DFT results

1. hexagonal LaCsO2 (P63/mmc, no. 194): r2SCAN electronic part of the relative permittivity at the r²SCAN level 3.87
2. orthorhombic Al2YLaO6 (Pmn21, no. 31): r2SCAN electronic part of the relative permittivity at the r²SCAN level 4.11
3. rhombohedral InCdAgS3 (R3m, no. 160): r2SCAN electronic part of the relative permittivity at the r²SCAN level 7.34
4. cubic perovskite CsCaCl3 (Pm-3m): r2SCAN electronic part of the relative permittivity at the r²SCAN level 2.66
5. orthorhombic potassium trichloride (Pnnm, no. 58): r2SCAN electronic part of the relative permittivity at the r²SCAN level 3.01
6. rhombohedral LAO (R-3c, no. 167): r2SCAN electronic part of the relative permittivity at the r²SCAN level 4.41; vs experiment: electronic permittivity = 4.51 (perovskite, single crystal, FTIR reflectivity with factorized TO-LO fit)
7. 2H-WS2 (P63/mmc): r2SCAN electronic part of the relative permittivity at the r²SCAN level 10.65; vs experiment: WS2 (3R, R3m): electronic permittivity = 19 (in the basal plane, 298 K, derived from reflectance at 0.83 um)
8. trigonal CdGe2I6 (P-31m, no. 162): r2SCAN electronic part of the relative permittivity at the r²SCAN level 6.22
9. CaCu2S2 (P-3m1): r2SCAN electronic part of the relative permittivity at the r²SCAN level 7.40
10. orthorhombic zinc sulphate (Cmcm, no. 63): r2SCAN electronic part of the relative permittivity at the r²SCAN level 2.91
11. rhombohedral sodium yttrium oxide (R-3m, no. 166): r2SCAN electronic part of the relative permittivity at the r²SCAN level 3.35
12. cubic perovskite rubidium magnesium fluoride: r2SCAN electronic part of the relative permittivity at the r²SCAN level 2.14